First-principles data

Formula & Symmetry & Case & measured & Theory & Remark & Result \\
\hline
Cd$_2$S$_2$SeZn & Imm2 & indium at the cadmium position (In$_{Cd}$) (next to 4 S), 10% In & - & PBE & - & lattice parameter a 4.135 Å; unit cell dimension b 4.161 Å; c 17.80 Å; ⟨d$_{NN}$⟩ (dopant site, 4-fold coordination) 2.569 Å; relative change in volume per atom 1.349 % \\
CrO$_4$Re & P-43m & nitrogen at the oxygen position (N$_{O}$), 3.12% N & - & r2SCAN & - & lattice parameter a 4.368 Å; ⟨d$_{NN}$⟩ (dopant site, 2-fold coordination) 1.828 Å; relative change in volume per atom -0.551 % \\
InBi & F-43m & Pb substituting for In, 1 in 16 & - & r2SCAN & - & lattice parameter a 6.785 Å; ⟨d$_{NN}$⟩ (dopant site, 4-fold coordination) 3.045 Å; relative change in volume per atom 1.211 % \\
C$_2$HfTa & R-3m & chlorine at the carbon position (Cl$_{C}$), 7.14% Cl & - & LDA & - & lattice parameter a 3.208 Å; c 15.76 Å; ⟨d$_{NN}$⟩ (dopant site, 6-fold coordination) 2.486 Å; relative change in volume per atom 3.149 % \\
ordered Sn$_{0.2}$Si$_{0.8}$C & R3m & boron at the carbon position (B$_{C}$) (site 4 of 5), 1 in 15 & - & PBE & - & lattice parameter a 3.201 Å; c 39.76 Å; ⟨d$_{NN}$⟩ (dopant site, 4-fold coordination) 1.980 Å; relative change in volume per atom 1.390 % \\
WC-type vanadium nitride & P-6m2 & - & VN (Fm-3m): density = 6 g/cm³ & PBEsol & - & lattice parameter a 2.712 Å; c 2.624 Å; mass density 6.453 g/cm3; mean distance to the closest neighbouring atom 2.043 Å; closest atom–atom distance 2.043 Å \\
HfSSe$_3$Sn & P3m1 & - & - & r²SCAN+D3(BJ) & - & lattice parameter a 3.747 Å; c 12.26 Å \\
InLaPt & P-62m & - & a = 7.699, c = 4.133 Å (hexagonal ZrNiAl-type, 300 K, powder XRD) & r2SCAN & - & lattice parameter a 7.727 Å; c 4.177 Å; mass density 10.35 g/cm3; mean distance to the closest neighbouring atom 2.957 Å; average distance d$_{avg}$ from In to the 12 nearest atoms 3.234 Å \\
ordered Al$_{1.5}$Ga$_{0.5}$O$_3$ & R3 & - & - & PBEsol & - & lattice parameter a 4.831 Å; c 13.12 Å \\
Al4P3As & Pm & Zn substituting for Al (site 4 of 4), 6.25% Zn & - & r2SCAN & - & lattice parameter a 6.431 Å; unit cell dimension b 3.867 Å; c 6.762 Å; ⟨d$_{NN}$⟩ (dopant site, 4-fold coordination) 2.396 Å; relative change in volume per atom -0.177 % \\
Cu$_2$ZnSiSe$_4$ (copper zinc silicon selenide) & I-4 & indium at the zinc position (In$_{Zn}$), 1 in 4 & - & r2SCAN & - & lattice parameter a 5.588 Å; c 11.14 Å; ⟨d$_{NN}$⟩ (dopant site, 4-fold coordination) 2.704 Å; relative change in volume per atom 2.836 % \\
CHf$_2$Sn MAX phase & P6$_3$/mmc & gallium at the tin position (Ga$_{Sn}$), 1 in 8 & - & r2SCAN & - & lattice parameter a 3.323 Å; c 14.32 Å; ⟨d$_{NN}$⟩ (dopant site, 12-fold coordination) 3.169 Å; relative change in volume per atom -0.821 % \\
Ti3Nb2CN4 & Cm & Bi substituting for Nb (next to 2 C and 4 N), 1 in 6 & - & r2SCAN & - & lattice parameter a 10.29 Å; unit cell dimension b 3.095 Å; c 7.624 Å; ⟨d$_{NN}$⟩ (dopant site, 6-fold coordination) 2.340 Å; relative change in volume per atom 3.757 % \\
β-potassium bismuth sulfide & - & - & a = 4.12, c = 22.09 Å (single crystal, single-crystal X-ray diffraction) & PBEsol & - & lattice parameter a 4.086 Å; c 21.99 Å; mass density 4.891 g/cm3; mean distance to the closest neighbouring atom 2.914 Å; closest atom–atom distance 2.833 Å \\
Mo2SSe3 & P3m1 & In substituting for Mo (next to 6 Se), under -0.75% of biaxial strain in the (0001) plane, 25% In & - & PBE+D3(BJ) & - & lattice parameter a 3.221 Å; c 13.01 Å; ⟨d$_{NN}$⟩ (dopant site, 6-fold coordination) 2.770 Å; relative change in volume per atom 3.267 % \\
Al$_2$CaPbSi & P3m1 & - & - & PBE & - & lattice parameter a 4.341 Å; c 7.482 Å; mass density 4.478 g/cm3; mean distance to the closest neighbouring atom 2.698 Å; closest atom–atom distance 2.536 Å \\
ordered In$_{0.5}$Al$_{0.5}$N & P3m1 & phosphorus at the nitrogen position (P$_{N}$) (next to 3 Al and 1 In), 1 in 18 & - & PBEsol & - & lattice parameter a 3.349 Å; c 5.491 Å; ⟨d$_{NN}$⟩ (dopant site, 4-fold coordination) 2.339 Å; relative change in volume per atom 3.368 % \\
GeSi$_3$Sn$_2$ & P1 & - & - & PBEsol & - & lattice parameter a 4.128 Å; unit cell dimension b 7.166 Å; c 10.86 Å \\
LiBiAlTaO6 & P4mm & - & - & PBE & - & lattice parameter a 3.943 Å; c 7.787 Å; mass density 7.132 g/cm3; mean distance to the closest neighbouring atom 2.009 Å; average distance d$_{avg}$ from Li to the 12 nearest atoms 2.728 Å \\
ordered Cd$_{0.5}$Zn$_{0.5}$Te & R3m & - & - & PBE & - & lattice parameter a 4.519 Å; c 22.26 Å \\
Al$_{12}$NbTa$_2$W & Pmmm & germanium at the aluminum position (Ge$_{Al}$) (site 1 of 6), 1 in 24 & - & PBEsol & - & lattice parameter a 3.855 Å; unit cell dimension b 7.570 Å; c 8.464 Å; ⟨d$_{NN}$⟩ (dopant site, 12-fold coordination) 2.781 Å; relative change in volume per atom 0.213 % \\
Heusler Co$_2$SnTi & Fm-3m & indium at the tin position (In$_{Sn}$), 1 in 8 & - & r2SCAN & - & lattice parameter a 6.058 Å; ⟨d$_{NN}$⟩ (dopant site, 8-fold coordination) 2.640 Å; relative change in volume per atom -0.058 % \\
zircon-type lutetium orthovanadate & - & - & a = 7.027, c = 6.231 Å (295 K, powder XRD), density = 6.266 g/cm³ (zircon-type, single crystal, 296 K, X-ray density, single-crystal X-ray diffraction) & r2SCAN & - & lattice parameter a 7.016 Å; c 6.215 Å; mass density 6.294 g/cm3; mean distance to the closest neighbouring atom 1.795 Å; closest atom–atom distance 1.705 Å \\
AgRb$_2$Sb & Cmcm & magnesium at the silver position (Mg$_{Ag}$), 12.5% Mg & - & PBEsol & - & lattice parameter a 10.92 Å; unit cell dimension b 8.485 Å; c 6.385 Å; ⟨d$_{NN}$⟩ (dopant site, 2-fold coordination) 2.751 Å; relative change in volume per atom 1.051 % \\
Fe3Co2Pt & P2/m & Ni substituting for Co (14-fold site), 8.33% Ni & - & PBE & doubtful: the cells may differ in a second way, such as a distortion that only some of them made, so their differences needn't come from the stated change & lattice parameter a 6.481 Å; unit cell dimension b 2.774 Å; c 8.482 Å; ⟨d$_{NN}$⟩ (dopant site, 14-fold coordination) 2.689 Å; relative change in volume per atom -0.103 % \\
Sn3Si5 & Amm2 & Ga substituting for Sn (site 2 of 3), 1 in 12 & - & PBEsol & - & lattice parameter a 4.006 Å; unit cell dimension b 8.303 Å; c 11.79 Å; ⟨d$_{NN}$⟩ (dopant site, 4-fold coordination) 2.480 Å; relative change in volume per atom -1.585 % \\
InN$_3$Sc$_2$ & P-3m1 & cadmium at the indium position (Cd$_{In}$), 1 in 8 & - & r2SCAN & - & lattice parameter a 3.237 Å; c 15.64 Å; ⟨d$_{NN}$⟩ (dopant site, 6-fold coordination) 2.382 Å; relative change in volume per atom 0.278 % \\
bcc vanadium & - & - & a = 3.02 Å (cubic), density = 5.96 g/cm³ (bcc, 298 K) & PBEsol & - & lattice parameter a 2.958 Å; mass density 6.536 g/cm3; mean distance to the closest neighbouring atom 2.562 Å; closest atom–atom distance 2.562 Å \\
GeN$_4$Si$_2$ & P2$_1$/m & - & - & PBE & - & lattice parameter a 7.793 Å; unit cell dimension b 2.985 Å; c 7.824 Å; interaxial angle β in the conventional cell 119.7 ° \\
Pb2STe & R-3m & Se substituting for S, 1 in 7 & - & PBEsol & - & lattice parameter a 4.374 Å; c 21.47 Å; ⟨d$_{NN}$⟩ (dopant site, 6-fold coordination) 3.054 Å; relative change in volume per atom 0.723 % \\
MoSeTe & Cm & - & - & rev-vdW-DF2 & - & lattice parameter a 27.91 Å; unit cell dimension b 3.417 Å; c 5.909 Å; interaxial angle β in the conventional cell 102.0 ° \\
ordered Ga$_{0.5}$Al$_{0.5}$P$_{0.375}$As$_{0.625}$ & Pm & silicon at the gallium position (Si$_{Ga}$) (site 4 of 4), 1 in 8 & - & PBEsol & - & lattice parameter a 6.798 Å; unit cell dimension b 3.971 Å; c 12.87 Å; ⟨d$_{NN}$⟩ (dopant site, 4-fold coordination) 2.359 Å; relative change in volume per atom -0.380 % \\